Ca2Ti3O8 (C2/m)
functional: a fit to the RPA's screening (on r2SCAN's bands)
inverse screening radius: 1.40 Å⁻¹

Cd2GeSe4 (I-42m)
functional: r2SCAN
BTE-calculated LTC along the a axis at 300 K using r2SCAN: 2.46 W/(m·K)
lattice thermal conductivity along the b axis at 300 K (BTE, r2SCAN): 2.46 W/(m·K)
κ_ph ∥ c (300 K, BTE, r2SCAN): 3.69 W/(m·K)
Λ_50 at 300 K (phonon BTE, r2SCAN): 78.9 nm
r2SCAN-BTE orientationally averaged lattice thermal conductivity at 300 K in the isotopically pure limit: 2.91 W/(m·K)
r2SCAN BTE 4ph share of heat-carrying phonon scattering at T = 300 K: 15.1 %

Mg3Se2S (Cc)
functional: r2SCAN+rVV10
r2SCAN-BTE phonon thermal conductivity at 300 K, maximised over all directions: 13.41 W/(m·K)

SrLaMgTaO6 (Pc)
functional: HSE06
calculated smallest valence-to-conduction band separation at the same k-point: 5.89 eV
density ρ: 6.91 g/cm3
energy relative to the most stable decomposition products: -5 meV per atom

Li2TiTeO6 (Pnn2), (100)-oriented surface
functional: r2SCAN
surface energy: 1.03 J/m²

Fe4CoGe (P4/mmm), (110)-oriented surface
functional: r2SCAN
work function φ: 4.70 eV

Sc3AuO (I4/mcm)
functional: r2SCAN
cell volume per atom: 16.6 Å^3/atom

Ca2Pd3O8 (C2/m)
functional: r2SCAN+rVV10
shear elastic modulus: 46 GPa
Young's modulus (Y): 124 GPa

Ga4As3P (P-43m)
functional: r2SCAN+rVV10
net spin moment: 0.00 Bohr magnetons per atom

Zr2RhCu (P21/m)
functional: r2SCAN+rVV10
a-axis plasma frequency: 3.13 eV
ω_p (E ∥ b): 2.83 eV
plasma frequency along the c axis: 2.99 eV
largest principal value of the plasma frequency tensor: 3.14 eV

BaIn2Sb4 (Pnma), temperature: 600, bands: hse06, doping: 19
functional: r2SCAN's bands fitted to HSE06's (with spin-orbit coupling)
HSE06+SOC band gap of the bands used (negative for band overlap): 0.49 eV

CdBeS2 (Pna21)
functional: HSE06 with spin-orbit coupling
calculated E_g: 3.58 eV

LiZrGe (P4/nmm)
functional: r2SCAN+D4
density ρ: 5.41 g/cm3
energy relative to the most stable decomposition products: 10 meV per atom
DOS(E_F): 0.48 per eV per atom

Na2ZnGe (Cmcm)
functional: r2SCAN
E_form: -0.21 eV per atom

Y3InS6 (Pnnm)
functional: r2SCAN
Debye average elastic wave velocity (v_m): 3.38 km/s
highest acoustic velocity v_max over all propagation directions: 5.94 km/s
minimum sound velocity over all directions: 2.74 km/s
polycrystalline acoustic impedance: 24.9 MRayl
Cahill's glass limit of the phonon thermal conductivity at 300 K: 0.76 W/(m·K)

CuSiAsS (R3m), (11-20)-oriented surface
functional: r2SCAN
surface energy: 0.63 J/m²

CdNi2O4 (I41/amd)
functional: Boltzmann equation in r2SCAN+U
κ_C/(κ_P + κ_C) at T = 300 K (r2SCAN+U phonon BTE): 5.19 %
mode-averaged phonon linewidth normalized by frequency at 300 K in r2SCAN with a Hubbard U correction: 1.7 %

Sr2Sc2Sn2O (I4/mmm)
functional: r2SCAN+rVV10
incompressibility: 58 GPa

Na2ZnPtO4 (P2/c), temperature: 600, bands: hse06, carriers: holes, doping: 19
functional: AMSET without the carriers' screening of phonons (r2SCAN's bands fitted to HSE06's, with spin-orbit coupling)
AMSET thermopower at 600 K for 10¹⁹ cm⁻³ hole doping: 528 μV/K
maximum p-type power factor at 600 K from AMSET: 0.9 μW/(cm K²)
maximum p-type power factor along the best axis at 600 K from AMSET: 1.4 μW/(cm K²)
p-type power factor anisotropy at 600 K (AMSET, best-axis peak over worst-axis value at the same doping): 2.7
ZT_max (p-type, T = 600 K, κ_ph assumed): 0.05

Al2GeO4 (Ama2)
functional: r2SCAN
incompressibility: 61 GPa

wurtzite-stannite Cu2CdGeS4
functional: AMSET without the carriers' screening of phonons (r2SCAN's bands fitted to HSE06's, with spin-orbit coupling)
μ_p at 300 K from AMSET: 40 cm²/Vs
maximum p-type power factor at 300 K from AMSET: 9.1 μW/(cm K²)
AMSET thermopower at 300 K for 10¹⁹ cm⁻³ hole doping: 317 μV/K
ZT_max (p-type, T = 300 K, κ_ph assumed): 0.18
μ_h (AMSET, 300 K, second-best axis): 26 cm²/Vs
polar optical phonon scattering rate of holes in the pure crystal at 300 K: 43.3 per ps
measured: hole mobility = 15 cm²/(V s) (single crystal, 290 K, Hall mobility, Hall effect)

Rh6In2Si (Fm-3m), (111) surface
functional: r2SCAN
work function φ: 4.83 eV

MgCdTeS (R3m)
functional: r2SCAN+rVV10
density ρ: 4.33 g/cm3
energy relative to the most stable decomposition products: 153 meV per atom
energy of cohesion: 3.14 eV per atom

Rb2Ca2Be3F12 (P213)
functional: r2SCAN
net spin moment: 0.00 Bohr magnetons per atom